Task: estimate the HSE06@PBE result for Mg4SSe2Te (Pmm2) (at 2 GPa).
Answer: computed Eg^dir 2.847 eV

Task: estimate the SevenNet-l3i5 (machine-learned potential) result for WSn3S4Se4 (No. 160).
Answer: average volume per atom 25.9 Å³/atom

Q: What does HISS give for CuCo2Al3 (No. 139)?
A: The computed energy gap is 0.00 eV.

Q: What does DFT-PBEsol give for Cs2AgCuBr6 (No. 139) (+1% (001) biaxial strain)?
A: The energy relative to the unstrained structure is 0.953 meV atom⁻¹ and the mean biaxial stress (tension positive) is 0.527 GPa.

When C12H6Se6 (C2/c) at ambient pressure is measured, the volume is 16.01 Å³/atom (295 K, diffraction).
Q: What does PET-OMat-S+D3(BJ) (machine-learned potential) give for C12H6Se6 (C2/c) (at 8 GPa)?
A: The average volume per atom is 11.2 Å³/atom.

Task: estimate the revTPSS result for ordered SnSe0.75S0.25 (No. 5) (remark: doubtful: it includes the strain energy of another functional's geometry).
Answer: E_f -0.34 eV/atom

Task: estimate the r²SCAN+rVV10 result for ordered RuSi0.5Ge0.5 (No. 156) (remark: doubtful).
Answer: density of states within about 0.4 eV of the Fermi energy 0.194 states/eV per atom

Task: estimate the PET-OMAD-S (machine-learned potential) result for Pb2Sn2HgTe5 (No. 1).
Answer: lowest optical phonon frequency at Γ (imaginary shown as negative) 11.26 1/cm

Q: What does DFT (r2SCAN) give for Ni5Sn (No. 12) (non-spin-polarized)?
A: The computed energy gap is 0.00 eV.

As measured, unstrained BeO (P63mc) has a volume of 6.90 Å³/atom (diffraction).
Q: What does DFT (r2SCAN) give for wurtzite BeO (No. 186) (-1.2% uniaxial strain parallel to [1-100])?
A: The average volume per atom is 6.8 Å³/atom.

Q: What does PET-OMat-S (machine-learned potential) give for Sc2Hf3N4 (No. 164)?
A: The GH is 124.1 GPa, the isotropic Young's modulus in the Voigt–Reuss–Hill (VRH) scheme is 306.2 GPa, the C11 is 377.3 GPa, the C12 is 93.32 GPa, the C13 is 103.6 GPa and the C33 is 369.0 GPa.

Q: What does hybrid DFT (HSE06) give for Co2PtPd (No. 123) (+0.5% uniaxial strain parallel to [001])?
A: The net spin moment is 1.23 μ_B/atom.

Q: What does HSE06+D3 give for GeCl3 (No. 148) (4 GPa)?
A: The average volume per atom is 24.7 Å³/atom.

Task: estimate the PET-OMat-S (machine-learned potential) result for IrPt4Ag3 (P3m1).
Answer: E_f 0.09 eV/atom

Task: estimate the hybrid DFT (HSE06) result for Be2BO3H (No. 167) (-3% (0001) biaxial strain).
Answer: electron effective mass 1.22 mₑ

Q: What does HLE17 give for Sc3Ir4Zn (No. 166)?
A: The density of states within about 0.2 eV of the Fermi energy is 0.341 states/eV per atom.